First-principles data

optB86b-vdW gives hexagonal In$_{2}$Sr (space group P6$_{3}$/mmc, no. 194) an energy of formation of -0.51 eV per atom.
HSE06 hybrid DFT gives orthorhombic magnesium tantalate (MgTa$_{2}$O$_{6}$) (space group Pbcn, no. 60) a theoretical band gap of 4.79 eV. Measurements on MgTa2O6 (P42/mnm) find a band gap of 4.28 eV (absorption edge in optical transmission).
r2SCAN meta-GGA predicts that monoclinic CaOsSi$_{2}$ (space group P2$_{1}$/m, no. 11) has a density of 6.53 g/cm³, an energy above competing phases of 6 meV/atom, a cohesive energy of 5.47 eV/atom and a states at Fermi level of 0.38 per eV per atom.
r2SCAN meta-GGA predicts that tetragonal AgGaS$_{3}$Zn (space group I$\bar{4}$2d, no. 122) (temperature: 300, grain: 20) has a lattice thermal conductivity in its best direction at 300 K by the Boltzmann equation in r2SCAN of 2.15 W/(m K), a mean lattice thermal conductivity with one isotope of each element at 300 K by the Boltzmann equation in r2SCAN of 2.11 W/(m K), a share of the heat-carrying phonons' scattering that is by four-phonon collisions at 300 K by the Boltzmann equation in r2SCAN of 18.3 %, a free path beyond which half of the heat is carried at 300 K by the Boltzmann equation in r2SCAN of 56.6 nm, a lattice thermal conductivity along a at 300 K by the Boltzmann equation in r2SCAN of 2.06 W/(m K) and a lattice thermal conductivity along b at 300 K by the Boltzmann equation in r2SCAN of 2.06 W/(m K).
r2SCAN meta-GGA gives LaCu2 (space group P6/mmm) an energy of formation of -0.20 eV per atom.
isotropic Eliashberg theory in r²SCAN predicts that NdCoSi2 (space group Cmcm) has a superconducting temperature by isotropic Eliashberg theory of 2.4 K.
r2SCAN meta-GGA gives Nd2Rh2Pd4B (space group P4/mmm) a volume of 16.7 Å³ per atom.
r2SCAN meta-GGA gives tetragonal CdMg$_{14}$O$_{16}$Zn (space group P4/mmm, no. 123) a shear modulus of 119 GPa and a Young's modulus of 289 GPa.